How well do first-principles methods describe TmN (Fm-3m)?

### Volume
| source | value | notes |
|---|---|---|
| lab | 13.90 Å³/atom | diffraction |
| DFT (PBE) | 14.05 Å³/atom | calculated |
| r2SCAN meta-GGA | 13.68 Å³/atom | calculated |
| r2SCAN+rVV10 | 13.62 Å³/atom | calculated |
| MACE-MPA-0 (machine-learned potential) | 13.86 Å³/atom | calculated |
| PET-OMat-S (machine-learned potential) | 13.93 Å³/atom | calculated |
| SCAN | 13.78 Å³/atom | calculated |
| SevenNet-l3i5 (machine-learned potential) | 13.92 Å³/atom | calculated |